Task: estimate the DFT-PBEsol result for HfN (P6₃/mmc, #194) (remark: without LO-TO splitting).
Answer: highest-frequency Γ mode without LO–TO splitting 668 cm^-1

Task: estimate the DFT-PBEsol result for t-HfO₂ ((110)-plane biaxial strain: -2%) (remark: without LO-TO splitting).
Answer: highest-frequency Γ mode without LO–TO splitting 699 cm^-1
Experiment gives unstrained HfO2 (P21/c) a highest zone-centre phonon of 773 cm⁻¹ (Raman scattering).

Task: estimate the rVV10 result for BP (Fmm2, #42) (remark: without LO-TO splitting).
Answer: highest-frequency Γ mode without LO–TO splitting 951 cm^-1
In the lab, BP (zinc blende, F-43m) shows a highest zone-centre phonon of 794 cm⁻¹ (300 K, Raman scattering).

Task: estimate the DFT-PBEsol result for rock-salt ZnO (Fm-3m) (+1% uniaxial strain along [110]) (remark: without LO-TO splitting).
Answer: highest-frequency Γ mode without LO–TO splitting 255 cm^-1
Measurements on ZnO (P63mc) find a highest zone-centre phonon of 552 cm⁻¹ (the silent B1 mode, at 10 K, by inelastic neutron scattering, on a single crystal).

Q: What does PET-OMat-S (machine-learned potential) give for LiCrSSe (R3m, #160) (remark: without LO-TO splitting)?
A: The highest-frequency Γ mode without LO–TO splitting is 304 cm^-1.

Task: estimate the DFT-r2SCAN result for cassiterite (SnO₂) ((110)-plane biaxial strain: -2%) (remark: without LO-TO splitting).
Answer: highest-frequency Γ mode without LO–TO splitting 811 cm^-1
When unstrained SnO2 (rutile, P42/mnm) is measured, the highest zone-centre phonon is 779.2 cm⁻¹ (powder, Raman).

Q: What does DFT (LDA) give for InAlAsSb (P3m1) (+1.5% biaxial strain in the (10-10) plane) (remark: without LO-TO splitting)?
A: The highest-frequency Γ mode without LO–TO splitting is 338 cm^-1.

Q: What does DFT-PBE give for cooperite (PtS) (remark: without LO-TO splitting)?
A: The highest-frequency Γ mode without LO–TO splitting is 453 cm^-1.

Task: estimate the PET-OMat-S (machine-learned potential) result for HfMoV₂O₈ (P2, #3) (remark: without LO-TO splitting).
Answer: highest-frequency Γ mode without LO–TO splitting 758 cm^-1

Task: estimate the PBE+D3(BJ) result for Ge₃Sn (P3m1, #156) (remark: without LO-TO splitting).
Answer: highest-frequency Γ mode without LO–TO splitting 265 cm^-1

Task: estimate the CHGNet 0.3.0 (machine-learned potential) result for NaFeHf₂O₆ (Amm2, #38) (remark: not the ground state; without LO-TO splitting).
Answer: highest-frequency Γ mode without LO–TO splitting 831 cm^-1

Q: What does PET-MAD-S 1.6 (machine-learned potential) give for HfWNbN₃ (Imm2, #44) (remark: without LO-TO splitting)?
A: The highest-frequency Γ mode without LO–TO splitting is 619 cm^-1.

Task: estimate the PET-OMat-S+D3(BJ) (machine-learned potential) result for InTe (P6̄m2, #187) ((0001)-plane biaxial strain: +1.5%) (remark: without LO-TO splitting).
Answer: highest-frequency Γ mode without LO–TO splitting 197 cm^-1

Task: estimate the DFT-PBEsol result for chalcopyrite CdGeAs₂ (+1.5% biaxial strain in (001), no Poisson relaxation) (remark: without LO-TO splitting).
Answer: highest-frequency Γ mode without LO–TO splitting 251 cm^-1
When unstrained CdGeAs2 (I-42d) is measured, the highest zone-centre phonon is 273.7 cm⁻¹ (room-temperature micro-Raman).

Task: estimate the MACE-MPA-0 (machine-learned potential) result for SnGe₃Si₂N₈ (Pm, #6) (remark: without LO-TO splitting).
Answer: highest-frequency Γ mode without LO–TO splitting 882 cm^-1

Q: What does SevenNet-0 (machine-learned potential) give for Ba4HfZrPb2O12 (P4/mmm) (remark: without LO-TO splitting)?
A: The highest-frequency Γ mode without LO–TO splitting is 718 cm^-1.